Calculated properties

## tetragonal MnRhCuAl2 (space group I4mm)
r²SCAN results
calculated VBM–CBM gap: 0.00 eV

## tetragonal Fr4SnTe4 (space group I-42m)
HSE06 results
calculated VBM–CBM gap: 2.22 eV

## TaO2 (space group P-3c1), no spin
r²SCAN results
calculated VBM–CBM gap: 1.17 eV
experiment: TaO2 (P42/mnm): band gap = 0.3 eV (film, spectroscopic ellipsometry)

## TiNi6Ge (space group P4/mmm)
r²SCAN results
calculated VBM–CBM gap: 0.00 eV

## triclinic CuHgF7 (space group P-1)
HSE06 results
calculated VBM–CBM gap: 1.67 eV

## rhombohedral Ti4Mo2Fe7 (space group R-3m)
r²SCAN results
calculated VBM–CBM gap: 0.00 eV

## monoclinic FeRh3Bi8 (space group Cm)
r²SCAN+rVV10 results
calculated VBM–CBM gap: 0.00 eV

## orthorhombic K2ZnSi (space group Cmcm)
HSE06 results
calculated VBM–CBM gap: 0.77 eV

## tetragonal ordered CdTe0.5Se0.5 (space group P-4m2)
HSE06 results
calculated VBM–CBM gap: 1.32 eV

## Zn2HfGeO6 (space group R3)
r²SCAN+rVV10 results
calculated VBM–CBM gap: 3.80 eV

## K4Cu4OCl10 (space group C2/c)
r²SCAN+U results
calculated VBM–CBM gap: 1.61 eV

## Ba2MgSe4 (space group C222)
HSE06 results
calculated VBM–CBM gap: 0.00 eV

## Sr2(C2O4)(O2) (space group Cmmm)
DD-RSH-CAM with spin-orbit coupling results
calculated VBM–CBM gap: 6.33 eV

## rhombohedral LiSiBO4 (space group R3)
evGW0 results
calculated VBM–CBM gap: 10.15 eV

## triclinic Na4Fe2RuOsO12 (space group P-1)
r²SCAN+U results
calculated VBM–CBM gap: 0.00 eV

## orthorhombic MgB2C2 (space group Pbcn)
HSE06 results
calculated VBM–CBM gap: 1.71 eV

## monoclinic BaS3O9 (space group P2/c)
GW (G0W0 from r²SCAN) results
calculated VBM–CBM gap: 7.12 eV

## triclinic SiTe3 (space group P-1), treated as non-magnetic
r²SCAN+rVV10 results
calculated VBM–CBM gap: 0.50 eV

## ZrO2 (space group P-6), no spin
r²SCAN results
calculated VBM–CBM gap: 2.75 eV
experiment: ZrO2 (phase not stated): band gap = 5.8 eV (gate oxide)

## YbMnSiO5 (space group P-1)
HSE06 results
calculated VBM–CBM gap: 2.29 eV

## monoclinic Fe17O24 (space group Pm)
r²SCAN+U results
calculated VBM–CBM gap: 0.00 eV

## tetragonal Mn7OF12 (space group P-4)
r²SCAN+U+rVV10 results
calculated VBM–CBM gap: 3.39 eV

## orthorhombic Zr2GeN4 (space group Pmma)
HSE06 results
calculated VBM–CBM gap: 0.00 eV

## LaSn3Si3 (space group Pmma)
r²SCAN results
calculated VBM–CBM gap: 0.00 eV

## C16TeS2 (space group P1)
HSE06 results
calculated VBM–CBM gap: 0.07 eV

## tetragonal CuAl2PN4 (space group I-42m)
r²SCAN results
calculated VBM–CBM gap: 2.03 eV

## monoclinic Na4CdO3 (space group P2_1/c)
HSE06 results
calculated VBM–CBM gap: 2.61 eV

## monoclinic Pb3ZrO5 (space group P2_1/m)
r²SCAN+rVV10 results
calculated VBM–CBM gap: 1.85 eV

## monoclinic CoAl2Se4 (space group P2_1/m)
r²SCAN+rVV10 results
calculated VBM–CBM gap: 1.28 eV

## Sr2YBiSe5 (space group Pnma)
r²SCAN results
calculated VBM–CBM gap: 1.77 eV

## monoclinic ordered Mg0.75Zn0.25O (space group Cm)
HSE06 results
calculated VBM–CBM gap: 4.32 eV

## tetragonal Cu3In2Ga3P2S6 (space group P-4m2)
HSE06 results
calculated VBM–CBM gap: 1.49 eV